Boltzmann transport with scattering in proportion to the density of states (r2SCAN's bands fitted to HSE06's, with spin-orbit coupling) run on rhombohedral LaCsTe2 (R-3m), temperature: 600, bands: hse06, doping: 21 finished: n-type Seebeck coefficient S (n = 10²¹ cm⁻³, T = 600 K, τ⁻¹ ∝ DOS) = -34 uV/K, S (p-type, 10²¹ cm⁻³, 600 K, 1/τ ∝ DOS) = 0.0 uV/K
r2SCAN run on orthorhombic IrNiTa (Pnma) finished: mean atomic volume = 14.3 Å^3/atom
r2SCAN run on FeNiBe2 (P4/mmm), (110) surface finished: WF = 4.91 eV
r2SCAN run on orthorhombic ZnGeN2, temperature: 300 finished: c-axis phonon thermal conductivity κph at room temperature (Boltzmann transport equation, r²SCAN meta-GGA) = 66.61 W/mK
r2SCAN+rVV10 run on orthorhombic Al5Cu (Cmcm) finished: formation energy from the elements = -0.02 eV per atom
r2SCAN run on rhombohedral ZrSc6N7 (R-3) finished: modulus of rigidity = 173 GPa, E-modulus = 411 GPa
HSEsol run on AlSi2ON3 (P63/m) finished: theoretical VBM–CBM gap = 4.76 eV; vs measured: band gap = 6.2 eV (beta-sialon, ceramic)
r2SCAN run on LiCaLuMg13Se15S (R3m), (0001) surface (remark: may be polar) finished: surface energy γ = 0.27 J m⁻²
strained cells' levels (r2SCAN, without spin-orbit coupling) run on tetragonal TaAuCu2Te4 (P-42m), temperature: 600, bands: hse06, carriers: electrons, doping: 19 finished: conduction-band deformation potential = 1.9 eV
HSE06+D3 run on rhombohedral NdTlO3 (R-3) finished: frequency of the highest optical mode at Γ calculated with the HSE06 hybrid functional, neglecting LO–TO splitting = 577 cm^-1, strongest IR line intensity normalized to the sum of all IR intensities, calculated with HSE06 = 45 %, maximum IR mode intensity calculated with HSE06 = 1937 km/mol per formula unit, total IR intensity per unit volume (HSE06) = 58.14 km/mol per Å³, position of the strongest IR peak (HSE06) = 349 cm^-1
r2SCAN+rVV10 run on BaAg (Cmcm) finished: crystal density = 5.75 g/cm³, decomposition energy ΔEd (compound minus competing phases) = 6 meV per atom, cohesive energy per atom = 2.92 eV per atom, electronic DOS g(EF) = 0.75 per eV per atom; vs measured: BaAg (FeB type, Pnma): density = 5.68 g/cm³ (X-ray diffraction)
r2SCAN run on Y3SiC (Pm-3m) finished: modulus of rigidity = 69 GPa, E-modulus = 165 GPa